Simulation summary

Calculations on a neutral O vacancy (next to 2 Sc) in ScPb2NbO6 (Amm2) (30-atom cell, from the pure elements) with optB88-vdW (remark: doubtful: it includes the strain energy of another functional's geometry) yield a formation energy of 5.22 eV. Calculations on the (100) surface of TaWO4 (Cmmm) (3.5 Å film) with GGA-PBE yield a work function of 5.85 eV. Calculations on Zr4Co4BiSb3 (P-43m) with DFT-LDA yield a calculated band gap of 1.02 eV. With DFT-LDA, we obtain for a sheet of SnBiSbTe4 (R3m) (2 layers) an electron affinity of 4.53 eV. Calculations on GaAl3P4 (No. 215) with DFT-LDA (remark: doubtful: it includes the strain energy of another functional's geometry) yield an energy of mixing from AlP and GaP in the F-43m structure of 3.032 meV/atom. With GGA-PBEsol, we obtain for CsRb3Au7Sn2 (R3m) a calculated band gap of 0.00 eV. With WC, we obtain for the (11-20) face of In2NP (No. 156) (9.7 Å film) an ionization potential of 5.05 eV. With revPBE, we obtain for the (10-10) face of AgLi (No. 194) (7.6 Å film) (remark: doubtful: it includes the strain energy of another functional's geometry) a surface energy of 0.56 J/m². With GGA-PBEsol, we obtain for the (100) face of NiPtSi2 (No. 31) (7.0 Å film) a mean distance to the nearest neighbour of 2.303 Å, a distance between the film's outermost nuclei of 5.262 Å and a shortest distance between two atoms of 2.229 Å. Calculations on a nanosheet of berndtite (tin disulfide) (No. 164) (2 layers) with PBE+D3(BJ) yield a hole mass (harmonic mean over directions) of 0.451 m_e. With r²SCAN, we obtain for a neutral boron vacancy in titanium monoboride (No. 62) (32-atom cell) a largest shift of a host atom of 0.181 Å. Calculations on Sn2Pb4SeSTe4 (No. 8) with r²SCAN yield a mean electron effective mass of 0.18 electron masses. With r²SCAN, we obtain for Hf substituting for Y in AlB2-type YB2 (P6/mmm) (1 in 8) a density of states within about 0.4 eV of the Fermi level of 0.270 states/eV per atom. With GGA-PBEsol, we obtain for silver indium telluride (No. 160) a formation energy of -0.04 eV per atom. When AgInTe2 (I-42d) is measured, the formation enthalpy is -115 kJ/mol (at 298 K, by electromotive force measurements). Calculations on Pd substituting for Ge in SiGeO4 (Cmmm) (1 in 4) with revTPSS (remark: doubtful: it includes the strain energy of another functional's geometry) yield a substitution energy of 4.45 eV. Calculations on the (001) face of B20 nickel monosilicide (No. 198) (4.5 Å film) with GGA-PBE yield a surface energy of 0.93 J/m². Calculations on a tantalum-for-thorium substitution in zircon thorium germanate (1 in 6) with GGA-PBEsol yield a substitution energy of 6.15 eV. Calculations on Ag3AuAs4O12 (C2) with PBE+D4 (remark: doubtful: it includes the strain energy of another functional's geometry) yield an energy of mixing from AgAsO3 and AuAsO3 in the C2/c structure of 12.66 meV/atom. With GGA-PBE, we obtain for the (100) surface of SrCdGeTe4 (P-42m) (12.6 Å film) a calculated smallest direct gap of 0.596 eV. Calculations on CaF2-type Ga2Pt with r²SCAN yield a calculated band gap of 0.00 eV. Measurements on it find a band gap of 0 eV (CaF2 type, a metal, no gap). With r²SCAN, we obtain for a hafnium-for-scandium substitution in CsCl-type AlSc (1 in 16) a density of states within about 0.4 eV of the Fermi level of 0.471 states/eV per atom. Calculations on a neutral indium vacancy in LiInO (No. 65) (under -0.8% of biaxial strain in the (110) plane (on the ordered crystal's own axes), 24-atom cell) with WC yield a density of states within about 0.4 eV of the Fermi level of 0.127 states/eV per atom. Calculations on the (100) surface of Co2NiSi6 (I4/mmm) (7.5 Å film) with GGA-PBE yield a work function of 5.00 eV. Calculations on the (11-20) face of Al4CuRu (No. 166) (8.1 Å film) with r²SCAN yield a surface energy of 1.48 J/m².